Calculated properties

| formula | space group | system | theory | remark | result | measured |
|---|---|---|---|---|---|---|
| Ti5NbC3 | C2/m | - | r2SCAN, from the optical spectrum | - | Drude plasma frequency 3.17 eV | - |
| BaNi2P3 | Cmcm | - | DFT-r2SCAN | - | magnetic moment per atom 0.00 μ_B/atom | - |
| Sc2SiO5 | P-1 | temperature: 300 | DFT-r2SCAN | - | lattice thermal conductivity along the most conductive direction at room temperature (BTE, r2SCAN) 7.76 W/(m K); κL (avg., isotopically pure, 300 K, r2SCAN-BTE) 6.52 W/(m K); fractional four-phonon contribution to the inverse lifetime of heat-carrying phonons at room temperature from Boltzmann transport theory at the r2SCAN level 3.4 %; r2SCAN BTE mean free path Λ50 at 50% thermal conductivity accumulation at room temperature 54.5 nm; κL along a at room temperature (BTE, r2SCAN) 5.83 W/(m K); lattice thermal cond. κ_latt ∥ b (T = 300 K, r2SCAN, Boltzmann eq.) 6.50 W/(m K) | Sc2SiO5 (C2/c): thermal conductivity 2.41 W/(m K) (polycrystal, 295 K, hot disk) |
| ZrNi2Zn3 | P6/mmm | - | r2SCAN+rVV10, for the best-conducting or the mean polarisation | above a zero of ε1 at 2.90 eV that is too damped to count | first plasmon energy Ep (best-conducting or mean polarisation) 13.69 eV | - |
| Rb4BeP2 | R-3m | - | r2SCAN+rVV10 | - | mass per unit volume 2.76 g cm⁻³; energy relative to competing phases -65 meV per atom; cohesive energy per atom 2.53 eV atom⁻¹ | - |
| ZnGa2GeN4 | Pmn21 | - | r2SCAN+rVV10 | - | mass per unit volume 6.11 g cm⁻³; energy relative to competing phases -1 meV per atom; cohesive energy per atom 4.40 eV atom⁻¹ | - |
| Bi3Cu2Sb3O14 | R-3m | - | r2SCAN+rVV10 | - | total solar absorptance of a smooth, flat surface 83 %; luminous transmittance in daylight (10 nm film) 89 %; −Re(ε)/Im(ε) at a wavelength of 633 nm 0.00; R(633 nm) 17 %; mean imaginary relative permittivity ε″ due to interband transitions in the 800–2500 nm range 0.5; mean absorption cross section per unit volume of a small sphere in water at wavelengths from 700 to 1350 nm 0.77 μm² per μm³ | - |
| Y2Sc3Rh2 | C2/m | - | DFT-r2SCAN | - | maximum local magnetic moment 0.09 μ_B; net magnetization 0.06 T; unsigned degree of spin polarisation at EF 23 %; energy gain of the FM state over the most stable alternative spin configuration 4 meV per magnetic atom | - |
| Er5HgTl3 | P63/mcm | (11-22) face | DFT-r2SCAN | - | electron work function 3.67 eV | - |
| Cd4Se3S | Pmn21 | - | r2SCAN+rVV10 | - | mass per unit volume 5.42 g cm⁻³; energy relative to competing phases 2 meV per atom; cohesive energy per atom 2.79 eV atom⁻¹ | - |
| RaCuCdF7 | P21/c | temperature: 300, mass of: Ra, mass: 137.3 | Boltzmann equation in r2SCAN+U, with Ra's mass set to 137.3 | without scattering by spins | lattice thermal conductivity along the b axis at room temperature (BTE, r2SCAN+U) with the atomic mass of one element modified 0.97 W/(m K); c-axis lattice thermal conductivity at room temperature from the Boltzmann transport equation in r2SCAN+U with the atomic mass of one element modified 0.88 W/(m K) | - |
| NaGaS2 | I-42d | - | DFT-HSE06 | - | E_f -1.08 eV atom⁻¹ | - |
| Y4Ti3SnO14 | R-3m | - | DFT-HSE06 | - | calculated lowest direct bandgap 4.86 eV; mass per unit volume 5.36 g cm⁻³; energy relative to competing phases 6 meV per atom | - |
| ZnIn2SnSb4 | I-42m | gap: own, wavelength: 193, period: 100, width: 30, height: 150 | Meep, on r2SCAN+rVV10 | - | extinction ratio of the wire-grid polariser at a wavelength of 193 nm 9.7 dB; optical transmission through the wire-grid polarizer (WGP) at 193 nm 27 % | - |
| In4PbBi3 | I4/mcm | (103) face | r2SCAN+rVV10 | - | γ_surf 0.50 J m-2 | - |
| LaNiC2 | Amm2 | (100) face, ISPIN = 1 | DFT-r2SCAN | - | electron work function 2.47 eV | - |
| Hf3Os | I-42m | (110) face | DFT-r2SCAN | - | γ_surf 1.87 J m-2 | - |
| Ba2NiZn | R3m | - | r2SCAN+rVV10 | - | G 6 GPa; E-modulus 17 GPa | - |
| Fe3Co7 | C2/m | (201) surface | r2SCAN+rVV10 | - | γ_surf 3.04 J m-2 | - |
| VF3 | R-3c | - | DFT-r2SCAN | - | volume 12.5 Å³ per atom | volume 12.95 Å³/atom (diffraction) |
| Ba2YMn3O7 | Pmmm | - | DFT-PBEsol | - | E_f -2.36 eV atom⁻¹ | - |
| Cu2CdSiSe3S | Cm | - | phonons at Γ and the response to a field (r2SCAN) | - | total (electronic + ionic) dielectric constant passed to AMSET 10.7; effective PO phonon energy ħω_PO 23 meV | - |
| BiPtSbO6 | P-31c | - | r2SCAN+rVV10 | - | mass per unit volume 8.68 g cm⁻³; energy relative to competing phases 22 meV per atom; cohesive energy per atom 4.44 eV atom⁻¹ | - |
| Ta5W | C2/m | - | r2SCAN+rVV10 | - | magnetic moment per atom 0.00 μ_B/atom | - |